WC run on NbTa2V3C6 (P-6, hexagonal) finished: mean density of states in a window of roughly ±0.4 eV centred on E_F = 0.517 states/eV per atom
optB86b-vdW run on CaK2C2O6 (C2/m, monoclinic), neutral missing potassium atom (v(K)), 33-atom supercell (remark: doubtful: the moment doesn't fit the electron count, so bands are partly filled on this k-mesh) finished: total spin moment m_s of the cell = 0.777 μB, maximum spin magnetic moment on a single atom = 0.059 μB
DFT-LDA run on ordered Ge2.5Si0.5C (R3m, rhombohedral), aluminum atom occupying a silicon lattice site (Al(Si)), 1-in-4 replacement finished: mean density of states in a window of roughly ±0.4 eV centred on E_F = 0.164 states/eV per atom
PET-OMat-S (machine-learned potential) run on Al3PAs2 (Cm, monoclinic), cadmium atom occupying an aluminum lattice site (Cd(Al)) (site 2 of 6), 1-in-18 replacement finished: ΔE_sub = 1.28 eV
hybrid DFT (HSE06) run on vacancy-ordered double perovskite SnRb2Br6 finished: calculated HOMO-LUMO energy gap ΔE_HL = 2.328 eV
DFT (PBEsol) run on Pd2Si (P-62m), (10-10) surface, 22.4 Å film finished: ⟨d_NN⟩ = 2.434 Å, geometric slab thickness excluding atomic radii = 20.84 Å, min. internuclear distance = 2.355 Å
DFT (PBEsol) run on GeSb2Te4, ultrathin sheet (remark: doubtful) finished: conduction band minimum below the vacuum level = 4.72 eV
DFT (PBEsol) run on K2Se (I4/mmm, tetragonal), neutral selenium antisite on the potassium site (Se(K)), 24-atom supercell at +1.5% (001) epitaxial strain finished: mean radial displacement of the defect's first coordination shell (positive outward) = 0.089 Å, maximum host-atom displacement Δr_max = 0.441 Å
DFT (PBEsol) run on Hf2SiAs3 (P-4m2), Zr substituting for Hf, 25% Zr finished: mean density of states in a window of roughly ±0.4 eV centred on E_F = 0.292 states/eV per atom
DFT (PBEsol) run on Ru2Co2Pt3Ge2Si2 (P3m1) finished: mean density of states in a window of roughly ±0.4 eV centred on E_F = 0.787 states/eV per atom, spin polarization near E_F = -27.96 %, maximum spin magnetic moment on a single atom = 1.363 μB
DFT (PBEsol) run on EuSe (Fm-3m) finished: maximum spin magnetic moment on a single atom = 6.568 μB [experiment: ordered moment = 6.96 μB (NaCl type, for Eu, extrapolated to 0 K)]
PBE0 run on In2CdS4 (Ama2, orthorhombic) finished: calculated electronic band gap = 2.77 eV [experiment: In2CdS4 (thiospinel, Fd-3m): band gap = 2.3 eV (powder, UV-vis/NIR diffuse reflectance)]
PBE+D3(BJ) run on ordered WS1.5Se0.5 (Pmn2_1, orthorhombic) finished: calculated minimum direct band gap = 1.336 eV
DFT (PBEsol) run on ordered Sn0.5Si0.5O2 (Cmmm, orthorhombic) finished: a-axis length = 6.276 Å, b-axis lattice constant = 6.437 Å, lattice constant c = 2.956 Å
WC run on TaSnSeS3, sheet finished: work function φ = 5.39 eV
HSE06@PBE run on Al2GaSb3 (P3m1, trigonal), (11-20) surface, 4.4 Å thick finished: conduction band minimum below the vacuum level = 3.48 eV